Calculated properties

Crystal, Symmetry, System, experimental value, Functional, Remark, Result
hcp Fe, P63/mmc, -, Fe (Im-3m): volume 11.78 Å³/atom (diffraction), GGA-PBEsol, doubtful, volume 9.9 A^3/atom
Ge5SiN8, R-3m, -, -, DFT-LDA, doubtful: it includes the strain energy of another functional's geometry, formation energy per atom -0.55 eV atom⁻¹
Nb2ZrHfN4, Pmmm, (100) in-plane biaxial strain of +2.25%, -, GGA-PBE, -, lattice parameter a 3.114 Å; b lattice parameter 4.595 Å; c-axis lattice parameter 6.507 Å; calculated density 9.121 g/cc; ⟨dNN⟩ 2.243 Å; minimum first-shell coordination distance d_min of Zr 2.280 Å
FeTa5B4, P-3m1, -, -, GGA-PBE, -, volume 13.1 A^3/atom